CoNi3W8 intermetallic in No. 221 | GGA-PBE | V/N 16 Å3/atom
Ti2ZrCN2 in No. 139, ε_biax = -4.5% in the (110) plane | GGA-PBEsol | V/N 10 Å3/atom
Eu2CdAs2 in Cmc21 | PBE+U | V/N 29 Å3/atom [experiment: volume = 28.06 Å³/atom (150 K, diffraction)]
HfWO5 (hafnium tungsten oxide) in No. 8, ε_biax = +1% in the (100) plane | PET-OMAD-S (machine-learned potential) | V/N 14 Å3/atom
SrPbGe2O6 in No. 123, [001] axis strained uniaxially by +0.75% | SevenNet-0 (machine-learned potential) | V/N 12 Å3/atom
LiV2O4 spinel | GGA-PBEsol | V/N 10 Å3/atom [experiment: volume = 10.00 Å³/atom (295 K, diffraction)]
MgZnSe2 (magnesium zinc selenide) in No. 156, [1-100] axis strained uniaxially by +0.5% | GGA-PBE | V/N 25 Å3/atom
FeB-type TiSi in Pnma, -2.25% biaxial strain in the (001) plane | GGA-PBE | V/N 14 Å3/atom
Ta7Mn3B8 in P6/mmm | GGA-PBE | V/N 11 Å3/atom
Ba3Zr2SnO9 in P4/mmm | MACE-MPA-0 (machine-learned potential) | V/N 15 Å3/atom
Hf3Si3N8 in No. 174 | GGA-PBEsol | V/N 13 Å3/atom
Hg4S2SeTe in P3m1, P3m1 order with 10% unlike pairs | PBE+D3 | V/N 30 Å3/atom